Simulation summary

With GGA-PBEsol, we obtain for orthorhombic manganese telluride (MnTe) (Cmc21, no. 36) (-2.4% equibiaxial strain in (100)) a magnetic moment of 0.00 μB/atom.

Calculations on Cs2NiPdCoS4 (C2/m) with HSE yield a magnetic moment of 0.11 μB/atom.

Measurements on Fe3Ge (Fm-3m) find a saturation moment per atom of 1.323 μB (saturation magnetisation). With N12, we obtain for D03 Fe3Ge a magnetic moment of 1.25 μB/atom.

As measured, unstrained MnPt3 (Cu3Au type, Pm-3m) has a saturation moment per atom of 1.01 μB (0 K, ordered state). Calculations on L12 MnPt3 (-1% equibiaxial strain in (111)) with OFR2 yield a magnetic moment of 1.07 μB/atom.

With optB88-vdW+SOC, we obtain for cubic PdV (Pm-3m, no. 221) a magnetic moment of 1.12 μB/atom.

Calculations on Ti4CoIrAl4 (P-1) with v2-sregTM yield a magnetic moment of 0.18 μB/atom.

Calculations on trigonal Fe3Al2Si (P-3m1, no. 164) with LDA yield a magnetic moment of 0.16 μB/atom.

With PBEsol+SOC, we obtain for triclinic LaNiO4 (P-1, no. 2) (-2% [001] uniaxial strain) a magnetic moment of 0.16 μB/atom.

Calculations on Fe4GaAlSn2 (Pmmm) with GGA-PBEsol yield a magnetic moment of 0.08 μB/atom.

With GGA-PBEsol, we obtain for RuCo3 (R-3m) a magnetic moment of 1.04 μB/atom.

Calculations on hexagonal MgTiAu2Si2 (P-6m2, no. 187) with LDA yield a magnetic moment of 0.00 μB/atom.

Calculations on FeNi2MgN (P4/mmm) with LAK yield a magnetic moment of 0.59 μB/atom.

With AM05, we obtain for cubic CoCu7 (Fm-3m, no. 225) (remark: not the ground state) a magnetic moment of 0.12 μB/atom.

With GGA-PBEsol, we obtain for rhombohedral Ca2Co3Au (R-3m, no. 166) (+1% equibiaxial strain in (10-10)) a magnetic moment of 0.60 μB/atom.

Calculations on corundum-type manganese sesquioxide with BLYP yield a magnetic moment of 1.49 μB/atom.

Calculations on tetragonal Y2TiNbGe2 (P-4m2, no. 115) with LDA yield a magnetic moment of 0.00 μB/atom.